cubic niobium mononitride
functional: DFT-PBEsol
bulk modulus B0: 336 GPa
experiment: bulk modulus 319 GPa (on a polycrystal)

wurtzite aluminum nitride in P63mc, on the lattice of GaN
functional: DFT-PBEsol
bulk modulus B0: 144 GPa
experiment: unstrained AlN (wurtzite, P63mc): bulk modulus 220 GPa

In2GaAlSb4 in P3m1
functional: PET-OMat-S (machine-learned potential)
bulk modulus B0: 40 GPa

LiScS2 in P-6m2
functional: PET-MAD-S 1.6 (machine-learned potential)
bulk modulus B0: 63 GPa

2H-copper indium oxide in P63/mmc
functional: DFT-PBEsol
remark: doubtful
bulk modulus B0: 135 GPa

Hg2S3SeZn2 in P3m1
functional: Stillinger-Weber (force field)
bulk modulus B0: 78 GPa

Zr4CoIr3Sb4 in P-43m
functional: MACE-MPA-0 (machine-learned potential)
bulk modulus B0: 162 GPa

CoPtNi in P3m1
functional: EAM (force field)
bulk modulus B0: 187 GPa

Ge2O8SiSn in Pmmm
functional: MACE-MPA-0 (machine-learned potential)
bulk modulus B0: 211 GPa

L12 Ni3Fe in Pm-3m
functional: DFT (LDA)
bulk modulus B0: 248 GPa

Cs4TlVP4 in I222
functional: SevenNet-0 (machine-learned potential)
bulk modulus B0: 13 GPa

rock-salt vanadium monocarbide in Fm-3m
functional: DFT-PBEsol
bulk modulus B0: 324 GPa

La2Ag2ZnSn in Pc
functional: PET-OMat-S (machine-learned potential)
bulk modulus B0: 54 GPa

ordered HgSe0.25Te0.75 in P-43m
functional: Stillinger-Weber (force field)
bulk modulus B0: 44 GPa

GePb4C4Sn in Imm2
functional: MACE-MPA-0 (machine-learned potential)
bulk modulus B0: 72 GPa

AuCu2Zr in Fm-3m
functional: MACE-MPA-0 (machine-learned potential)
bulk modulus B0: 137 GPa

Ca2InLi in Fm-3m
functional: DFT-PBEsol
bulk modulus B0: 30 GPa

CuZn6O7 in Imm2
functional: MACE-MPA-0 (machine-learned potential)
bulk modulus B0: 125 GPa

Co3TaTi2 in Cm
functional: EAM (force field)
bulk modulus B0: 146 GPa

Ga4Al2N5P in P3m1
functional: PET-OMAD-S (machine-learned potential)
bulk modulus B0: 157 GPa

As2GaIn3N2 in P3m1
functional: MACE-MPA-0 (machine-learned potential)
bulk modulus B0: 75 GPa

lead(II) selenide (PbSe) in I4/mmm
functional: DFT (LDA)
bulk modulus B0: 60 GPa
experiment: PbSe (Fm-3m): bulk modulus 50 GPa

O4TiW in Cmmm
functional: PET-MAD-S 1.6 (machine-learned potential)
bulk modulus B0: 241 GPa

YIn2GaO6 in P-6m2
functional: MACE-MPA-0 (machine-learned potential)
bulk modulus B0: 146 GPa